First-principles data

When NaCd2GaO4 (No. 121) is calculated with GW (G0W0 from r²SCAN), the calculated widest gap near the Fermi level is 1.818 eV and the calculated gap between filled and empty levels is 1.818 eV.

When a sheet of HfTiSnS6 is calculated with HSE06, the calculated widest gap near the Fermi level is 1.411 eV and the calculated gap between filled and empty levels is 1.411 eV.

When neutral antisite vanadium on the ruthenium sublattice in TaVRuAl (No. 216) (supercell size: 32 atoms) is calculated with HSE06 (remark: doubtful), the calculated widest gap near the Fermi level is 0.771 eV, the calculated gap between filled and empty levels is 0.771 eV, the net spin moment of the cell is 21 μB and the largest spin moment on one atom is 2.433 μB.

When a neutral rubidium-site vacancy (V_{Rb}) in RbCd4P2As (No. 166) (supercell size: 32 atoms) is calculated with HSE06, the calculated widest gap near the Fermi level is 0.540 eV and the calculated gap between filled and empty levels is 0.000 eV.

We ran HSE06 on As substituting for O (next to 2 Nb) in R-Nb2O5 (C2/m) (1 in 30) and found that its calculated widest gap near the Fermi level is 1.632 eV and its calculated gap between filled and empty levels is 0.000 eV. In the lab, Nb2O5 (phase not stated) shows a band gap of 3.4 eV (n-type).

When Sr2SiS4 (No. 11) is calculated with EV93, the calculated widest gap near the Fermi level is 3.439 eV and the calculated gap between filled and empty levels is 3.439 eV. When it is measured, the band gap is 4.35 eV (monoclinic P21/m, powder, diffuse reflectance).

When a neutral arsenic-site vacancy (V_{As}) (site 6 of 6) in Al7PAs6 (No. 160) (supercell size: 42 atoms) is calculated with HSE03 (remark: doubtful), the calculated widest gap near the Fermi level is 0.841 eV.

We ran HSE06 on gallium on the zinc site (Ga_{Zn}) in LiNbO3-type zinc metagermanate (No. 161) (sublattice concentration 1/8) and found that its calculated widest gap near the Fermi level is 3.178 eV and its calculated gap between filled and empty levels is 0.000 eV.

When GaAl4B3N8 (Cm) is calculated with HISS, the calculated widest gap near the Fermi level is 6.303 eV and the calculated gap between filled and empty levels is 6.303 eV.

When selenium on the nitrogen site (Se_{N}) (2-fold site) in CaN6 (No. 70) (sublattice concentration 1/36) is calculated with HSE06, the calculated widest gap near the Fermi level is 1.974 eV, the calculated gap between filled and empty levels is 1.974 eV, the net spin moment of the cell is 1 μB and the largest spin moment on one atom is 0.325 μB.

We ran HISS on CdHgZnS3 (No. 25) and found that its calculated widest gap near the Fermi level is 2.101 eV and its calculated gap between filled and empty levels is 2.101 eV.

We ran GW (G0W0 from HSE06) on arsenic on the phosphorus site (As_{P}) in CaCo2P2 (No. 154) (5.56% As-doped) and found that its calculated widest gap near the Fermi level is 0.957 eV and its calculated gap between filled and empty levels is 0.957 eV.

When neutral antisite germanium on the tin sublattice (Ge_{Sn}) in SnGe10Si (No. 156) (supercell size: 48 atoms) is calculated with LC-ωPBE, the calculated widest gap near the Fermi level is 4.475 eV and the calculated gap between filled and empty levels is 4.475 eV.

When Cs2Cu3HfF12 (No. 166) is calculated with r²SCAN+D3(BJ) (remark: not the ground state), the calculated widest gap near the Fermi level is 1.863 eV and the calculated gap between filled and empty levels is 1.309 eV.

When sulfur on the oxygen site (S_{O}) (next to 4 Ba and 2 Sr) in Ba3SrO4 (No. 65) (25% S-doped) is calculated with HSE06, the calculated widest gap near the Fermi level is 3.548 eV and the calculated gap between filled and empty levels is 3.548 eV.

When Ba3SiO5 (I4/mcm) is calculated with LDA, the calculated widest gap near the Fermi level is 3.447 eV and the calculated gap between filled and empty levels is 3.447 eV.